{"formula": "cubic perovskite CaFeO3", "sg": "Pm-3m", "xc": "MS-B86bl", "volume [Å³/atom]": 11}
{"formula": "tetragonal CaGaAlS₄", "sg": "P4/nbm", "xc": "vdW-DF3-opt1", "volume [Å³/atom]": 21}
{"formula": "tetragonal Y₂IrPdC", "sg": "P4/mmm", "xc": "MS0", "volume [Å³/atom]": 19}
{"formula": "rhombohedral B₅PAs₃Sb", "sg": "R3m", "xc": "PET-OMat-S+D3(BJ) (machine-learned potential)", "volume [Å³/atom]": 14}
{"formula": "hexagonal TiB₂", "case": "under biaxial strain of +2.4% in the (101̄0) plane", "xc": "r2SCAN", "volume [Å³/atom]": 9, "lab value": "unstrained TiB2 (P6/mmm): volume 8.55 Å³/atom (diffraction)"}
{"formula": "SrThF6", "sg": "Fm-3m", "xc": "r2SCAN", "volume [Å³/atom]": 25}
{"formula": "orthorhombic BaAgInGa₂", "sg": "Imm2", "xc": "LDA", "volume [Å³/atom]": 23}
{"formula": "CsCl-type FeSi", "case": "under biaxial strain of +1% in the (111) plane", "xc": "HSE06", "volume [Å³/atom]": 10}
{"formula": "tetragonal ZrWCoSi₂", "sg": "I4̄m2", "xc": "AM05", "volume [Å³/atom]": 15}
{"formula": "orthorhombic Sr₂CuO₃", "sg": "Immm", "case": "under biaxial strain of +1.2% in the (001) plane", "xc": "r2SCAN", "volume [Å³/atom]": 15, "lab value": "unstrained Sr2CuO3 (Immm): volume 14.54 Å³/atom (diffraction)"}
{"formula": "tetragonal ZrTiNi₂Ge₄", "sg": "P4mm", "xc": "HSE06", "volume [Å³/atom]": 15}
{"formula": "tetragonal LiO₄Cl", "sg": "I4̄2m", "xc": "r2SCAN", "volume [Å³/atom]": 11, "lab value": "LiO4Cl (Pnma): volume 12.05 Å³/atom (diffraction)"}
{"formula": "monoclinic TiTaSi₂", "sg": "P2/m", "xc": "PBEsol", "volume [Å³/atom]": 15}
{"formula": "CsBrF2", "sg": "Pnnm", "xc": "r2SCAN", "volume [Å³/atom]": 28}
{"formula": "monoclinic BeCdSe₂", "sg": "Cm", "case": "under biaxial strain of -1.5% in the (010) plane", "xc": "mBEEF", "volume [Å³/atom]": 22}
{"formula": "cubic Ba₂ZrTiO₆", "sg": "Fm3̄m", "case": "uniaxial strain ε = -0.75% along [111]", "xc": "TM", "volume [Å³/atom]": 14}